Computed values

GGA-PBEsol gives cubic CuSn2 (Fm-3m, cubic) a bulk modulus K of 74 GPa. r²SCAN gives trigonal Pb4Zn4S7Se (P3m1, trigonal) a D_calc of 5.447 g/cc, an average nearest-neighbor distance of 2.509 angstrom, a lattice parameter along the a axis of 3.935 angstrom, a lattice constant c of 31.68 angstrom and a mean bond length between the Zn site and its 4 nearest neighbours of 2.385 angstrom. HSE gives monoclinic Ba2SrO3 (C2/m, monoclinic) (C2/m ordering) a ΔHf of -2.65 eV/atom. GGA-PBEsol gives Fe5PtPd4 (Cmmm) a volume of 13.2 Å^3/atom. GGA-PBEsol predicts that Co2PtGaGe (Amm2) (at 6 GPa) has a density of electronic states g(E) within roughly 0.4 eV on either side of the Fermi level of 0.931 states/eV per atom and a highest spin moment of any atom of 1.214 μB. rev-vdW-DF2 predicts that GeO (I4/m) has an average electron effective mass of 0.78 m_0. rVV10 predicts that monoclinic C6Cl4O2 (P21/c, monoclinic) (-1.5% isotropic strain within the (001) plane) has a volume of 16.1 Å^3/atom. As measured, unstrained C6Cl4O2 (P21/c) has a volume of 17.01 Å³/atom (100 K, diffraction). r²SCAN gives orthorhombic Sc6Ru3Pd2 (Immm, orthorhombic) a density of electronic states g(E) within roughly 0.4 eV on either side of the Fermi level of 0.486 states/eV per atom.